First-principles data

stannite Cu2HgGeS4 (space group I-42m), -2.25% uniaxial strain along [110], other dimensions held / HSE06 hybrid DFT / calculated band gap 1.26 eV; vs measured: unstrained Cu2HgGeS4 (high-temperature orthorhombic, Pmn21): band gap 1.6 eV
rock salt sodium bromide, +1% uniaxial strain parallel to [110] / HSE06@PBE / calculated band gap 5.26 eV; vs measured: unstrained NaBr (NaCl structure, Fm-3m): band gap 7.5 eV
Zr2VC3 (space group Immm), on the lattice of Zr2TiC3 / HISS / calculated band gap 0.00 eV
LuSeF (space group No. 63) / r2SCAN meta-GGA / calculated band gap 2.90 eV
Y4ZrCu (space group No. 123), in the unit cell of Sc4ZrCu / r2SCAN meta-GGA / calculated band gap 0.00 eV
CdV2Te4 (space group No. 12) / DFT (PBEsol) / calculated band gap 0.00 eV
BaAl2Ge2 (space group No. 139) / HSE06 hybrid DFT / calculated band gap 0.00 eV
Ca2MgPAs (space group No. 36), under biaxial strain of +2.4% in the (010) plane, other dimensions fixed / DD-PBE0 / calculated band gap 2.01 eV
beryllium oxide (BeO) (space group No. 176), under 6 GPa pressure / r2SCAN meta-GGA / calculated band gap 7.21 eV; vs measured: BeO (wurtzite, P63mc) at ambient pressure: band gap 10.6 eV
CsYCdI6 (space group No. 149) / HSE06 hybrid DFT / calculated band gap 3.47 eV
ZrHf2Mo (space group No. 123) / PBEsol+DMFT / calculated band gap 0.00 eV
aluminum nitride (AlN) (space group No. 216), -3% [110] uniaxial strain, lateral dimensions fixed / GW (G₀W₀@HSE06) / calculated band gap 5.20 eV; vs measured: unstrained AlN (zincblende, F-43m): band gap 5.4 eV (298 K)
SnSi5 (space group No. 119), in the unit cell of GeSi5 / HISS / calculated band gap 0.88 eV
Sn2SiS2Se4 (space group No. 156), under 2 GPa pressure / HSE06+D3 / calculated band gap 0.86 eV
CsHO (space group No. 36), under biaxial strain of +3% in the (001) plane / DD-r²SCANH / calculated band gap 7.34 eV
In4As3Bi (space group No. 38) / DFT-LDA / calculated band gap 0.00 eV
Cu2ZnGeSe2Te2 (space group Fmm2), on the lattice of Cu2CdGeSe2Te2 / TM / calculated band gap 0.00 eV
ScGaAl2N4 (space group P3m1), -1% uniaxial strain along [0001] / r²SCAN0 / calculated band gap 5.13 eV
Ti4WCo3 (space group No. 123) / DFT (PBEsol) / calculated band gap 0.00 eV
molybdenum triiodide (MoI3) (space group No. 12) / HSE06 hybrid DFT / calculated band gap 2.76 eV
InGa3PSb3 (space group No. 156), -1% uniaxial strain parallel to [1-100] / r²SCAN+rVV10 / calculated band gap 0.00 eV
Ga2Si2O7 (space group No. 12) / DFT (PBEsol) / calculated band gap 3.66 eV
CaV2O6 (space group C2/m), +1% uniaxial strain along [001] / rev-vdW-DF2 / calculated band gap 2.68 eV
CaNi2Si (space group No. 59) / DFT (PBEsol) / calculated band gap 0.00 eV